{"formula": "(100)-oriented InAg surface", "sg": "No. 12", "case": "11.9 Å slab", "xc": "DFT-r2SCAN", "calculated Eg [eV]": 0.0}
{"formula": "PbFI", "sg": "No. 129", "case": "sheet, 2 layers thick", "xc": "HSE06@PBE", "calculated Eg [eV]": 2.8}
{"formula": "In3PAs2", "sg": "No. 156", "measured": "In3PAs2 (alloy, F-43m): band gap 0.7 eV (0 K, transmission edge and photoluminescence)", "xc": "DFT-HSE06", "calculated Eg [eV]": 0.5}
{"formula": "rutile titanium(IV) oxide", "sg": "No. 136", "measured": "band gap 3.0 eV (rutile)", "xc": "HSEsol", "calculated Eg [eV]": 3.3}
{"formula": "TiHf2S6", "sg": "No. 12", "case": "sheet, 1-layer", "xc": "DFT (LDA)", "calculated Eg [eV]": 0.4}
{"formula": "PbSnK8I12", "sg": "No. 10", "xc": "DFT-PBEsol", "calculated Eg [eV]": 2.5}
{"formula": "rhombohedral tungsten(IV) sulfide", "case": "sheet, 1-layer", "measured": "WS2 (R3m): band gap 2.38 eV (nanostructure, 1 layer, 295 K, scanning tunnelling spectroscopy)", "xc": "DFT (LDA)", "calculated Eg [eV]": 2.0}
{"formula": "WSe2", "case": "sheet", "xc": "DFT-HSE06", "calculated Eg [eV]": 2.0}
{"formula": "Co9MoTa2", "sg": "No. 160", "xc": "DFT-PBEsol", "calculated Eg [eV]": 0.0}
{"formula": "(010)-oriented Al2Ni2CoTi surface", "sg": "No. 38", "case": "6.1 Å slab", "xc": "DFT-PBEsol", "calculated Eg [eV]": 0.0}
{"formula": "(11-20)-oriented ordered Mg0.5Zn0.5O surface", "sg": "No. 156", "case": "6.5 Å slab", "measured": "Mg0.5Zn0.5O (alloy, P63mc): band gap 4.5 eV (film)", "xc": "HSE06@PBE", "calculated Eg [eV]": 4.0}
{"formula": "(100)-oriented SnTiSr2O6 surface", "sg": "No. 127", "case": "11.3 Å slab", "xc": "optB88-vdW", "calculated Eg [eV]": 2.3}
{"formula": "1T-SnSe2", "sg": "P-3m1", "measured": "band gap 1.31 eV (indirect absorption edge at 5-300 K)", "xc": "PBEsol+D3(BJ)+SOC", "calculated Eg [eV]": 0.3}
{"formula": "lead monosulfide", "case": "(001) film, thickness ≈ 12 Å", "xc": "r²SCAN+rVV10", "calculated Eg [eV]": 1.5}
{"formula": "ordered Mg0.5Cd0.5Se", "sg": "No. 156", "xc": "HSE06@PBE", "calculated Eg [eV]": 2.1}
{"formula": "(001)-oriented Zn2Cu5 surface", "sg": "No. 12", "case": "5.8 Å slab", "xc": "DFT (LDA)", "calculated Eg [eV]": 0.0}
{"formula": "Mo2Re", "sg": "Fmmm", "measured": "Mo2Re (phase not stated): band gap 0 eV (a metal, no gap)", "xc": "DFT-PBE", "calculated Eg [eV]": 0.0}
{"formula": "Ba3ZnP2S", "sg": "P4/mmm", "case": "(110) surface, 13.2 Å film", "xc": "DFT-PBEsol", "calculated Eg [eV]": 0.6}
{"formula": "Zr3N2", "sg": "R-3c", "case": "(0001) surface, 10.4 Å film", "xc": "DFT-r2SCAN", "calculated Eg [eV]": 0.0}
{"formula": "GeSnSiN4", "sg": "No. 8", "xc": "DFT-PBE", "calculated Eg [eV]": 1.1}
{"formula": "(11-20)-oriented ordered In0.4Ga0.2Al0.4P surface", "sg": "No. 160", "case": "8.0 Å slab", "xc": "BLYP", "calculated Eg [eV]": 1.4}
{"formula": "(100)-oriented ordered Ge0.2Si0.8 surface", "sg": "No. 12", "case": "11.3 Å layer with hydrogen surface passivation", "measured": "Ge0.2Si0.8 (alloy, amorphous): optical gap 1.62 eV (film, hydrogenated (a-Si1-xGex:H), glow discharge)", "xc": "HSE06@PBE", "calculated Eg [eV]": 1.8}
{"formula": "(10-10)-oriented AlSc2N3 surface", "sg": "No. 164", "case": "8.1 Å slab", "xc": "DFT-PBE", "calculated Eg [eV]": 0.8}
{"formula": "(110)-oriented chromium(III) tantalate surface", "sg": "No. 109", "case": "9.3 Å slab", "measured": "bulk CrTaO4 (alloy, P42/mnm): band gap 2.82 eV (UV-vis diffuse reflectance)", "xc": "r²SCAN+rVV10", "calculated Eg [eV]": 1.8}
{"formula": "(11-20)-oriented lithium gallium diselenide surface", "sg": "No. 160", "case": "10.1 Å slab", "measured": "bulk LiGaSe2 (Pna21): band gap 3.13 eV (295 K, optical transmittance)", "xc": "DFT-PBE", "calculated Eg [eV]": 1.0}
{"formula": "ZnMgPI", "sg": "No. 156", "xc": "optB88-vdW", "calculated Eg [eV]": 0.9}
{"formula": "K2MgCl4", "sg": "I4/mmm", "xc": "PBE+D3(BJ)", "calculated Eg [eV]": 4.9}
{"formula": "(001)-oriented rock salt strontium monoxide surface", "case": "10.4 Å slab", "measured": "bulk SrO (Fm-3m): band gap 5.7 eV", "xc": "LAK", "calculated Eg [eV]": 2.7}
{"formula": "tantalum(III) nitride", "case": "(11-20) film, thickness ≈ 7 Å", "xc": "HSEsol", "calculated Eg [eV]": 0.0}
{"formula": "stishovite (silicon(IV) oxide)", "sg": "No. 136", "case": "(001) facet, 16.2 Å slab", "measured": "bulk SiO2 (P42/mnm): optical gap 8.75 eV (single crystal, 290 K, optical absorption threshold)", "xc": "PBE+D3(BJ)", "calculated Eg [eV]": 2.4}
{"formula": "BiSbTe3", "sg": "No. 160", "case": "sheet, 3 layers thick", "xc": "PBE+D3(BJ)", "calculated Eg [eV]": 0.4}
{"formula": "ordered Ga0.8Al0.2P", "sg": "No. 160", "xc": "DFT-PBEsol", "calculated Eg [eV]": 1.4}